According to GGA-PBEsol, MgLu2Ga in Fm-3m (on the lattice of MgLu2Al) has a C44 of 59.53 GPa and a VRH Poisson's ratio of 0.263. At the GGA-PBE level, hexagonal MgKCO₃F in #187 shows a cell volume per atom of 12.9 Å³/atom. According to GGA-PBE, monoclinic Co₄YCeSi₄ in #12 ((001)-plane biaxial strain: +1%) has a strain energy of 2.451 meV per atom and a mean in-plane normal stress in the tension-positive convention of 2.702 GPa. According to GFN1-xTB (tight binding), orthorhombic WZrS₂ in #25 (ε_[010] = -1%, uniaxial) (remark: doubtful: it relaxed to a cell whose proportions differ from the given one's by over 8%) has a density of states within about 0.2 eV of the Fermi energy of 0.825 states/eV per atom, an average Fermi velocity of 2.111 10⁵ m/s, a strain energy of 0.727 meV per atom and a σ_uniaxial (tensile > 0) of -1.189 GPa. At the GGA-PBE level, cubic SnBaO₃ shows a cell volume per atom of 14.7 Å³/atom. Experimentally, it has a volume of 13.87 Å³/atom (diffraction). According to GFN1-xTB (tight binding), monoclinic Ni₃CoSi₈ in #12 (ε_[010] = +1%, uniaxial) has a strain energy of 0.283 meV per atom and a σ_uniaxial (tensile > 0) of 0.608 GPa. At the LDA level, Ge6Sn2Se7Te in Pm shows a cell volume per atom of 23.2 Å³/atom. According to HSE06, HgZn4Se4Te in Imm2 (+2.4% biaxial strain in the (001) plane, other dimensions held) has a calculated band gap of 1.19 eV. At the MACE-MPA-0+D3(BJ) (machine-learned potential) level, orthorhombic InAlAsBi in #25 (+3.6% shear, axes [010] and [001]) shows a strain energy of 2.454 meV per atom and a shear stress σs of 0.706 GPa. According to GGA-PBEsol, HfZrTi2Ge4Si4 in C222 (+1.5% uniaxial strain along [010]) has a calculated band gap of 0.00 eV. At the HSE06 level, zinc-blende CdTe in F-43m shows a calculated band gap of 1.35 eV. When it is measured, the band gap is 1.5 eV (bulk). According to GGA-PBEsol, trigonal SnSi₂Ge₃ in #156 has a formation enthalpy of 0.07 eV/atom.